Calculated properties

We ran HSE06 on Li2SrGeTe4 (I-42m) and found that its calculated lowest direct bandgap is 0.74 eV and its bandgap calculated with spin–orbit coupling (SOC) is 0.74 eV.
As measured, AgAlSnSe4 (tetragonal) has a band gap of 1.85 eV. When AgAlSnSe4 (I-4) is calculated with HSE06, the calculated lowest direct bandgap is 2.09 eV and the bandgap calculated with spin–orbit coupling (SOC) is 1.97 eV.
We ran r2SCAN+U+rVV10 on CuMnVO4 (Cmcm) and found that its calculated lowest direct bandgap is 1.96 eV.
When Cu4ZnP10 (R3m) is calculated with HSE06, the calculated lowest direct bandgap is 0.29 eV.
We ran HSE06 on LaGaSe2 (Pm) and found that its calculated lowest direct bandgap is 1.72 eV and its bandgap calculated with spin–orbit coupling (SOC) is 0.94 eV.
When SrSi2O5 (P-1) is calculated with HSE06, the calculated lowest direct bandgap is 6.87 eV.
We ran HSE06 on phenakite-type Be2GeO4 and found that its calculated lowest direct bandgap is 6.22 eV.
Experimentally, SrZnO2 (Pnma) has a band gap of 3.95 eV (nanostructure, optical absorption edge). When SrZnO2 (Pnma) is calculated with HSE06, the calculated lowest direct bandgap is 3.85 eV.
When Sr5La6Nb4O24 (C2/c) is calculated with HSE06, the calculated lowest direct bandgap is 4.79 eV, the bandgap calculated with spin–orbit coupling (SOC) is 4.78 eV, the density is 6.02 g/cm3 and the decomposition energy ΔE_d (compound minus competing phases) is 18 meV per atom.
When CdZnSi2Sb4 (I-4) is calculated with HSE06, the calculated lowest direct bandgap is 0.98 eV and the bandgap calculated with spin–orbit coupling (SOC) is 0.79 eV.
We ran HSE06 on BaSr2In6O12 (P-6) and found that its calculated lowest direct bandgap is 3.56 eV and its bandgap calculated with spin–orbit coupling (SOC) is 3.45 eV.
When CsZnP (P63/mmc) is calculated with HSE06, the calculated lowest direct bandgap is 1.41 eV.
We ran HSE06 on InSbTe3 (R3m) and found that its calculated lowest direct bandgap is 0.87 eV and its bandgap calculated with spin–orbit coupling (SOC) is 0.15 eV.
When Cd2Si2Sb3P (C2) is calculated with HSE06, the calculated lowest direct bandgap is 1.05 eV and the bandgap calculated with spin–orbit coupling (SOC) is 0.95 eV.
We ran HSE06 on GaAlAsP (R3m) and found that its calculated lowest direct bandgap is 2.10 eV.
We ran HSE06 on CaSnSe2 (R-3m) and found that its calculated lowest direct bandgap is 1.44 eV.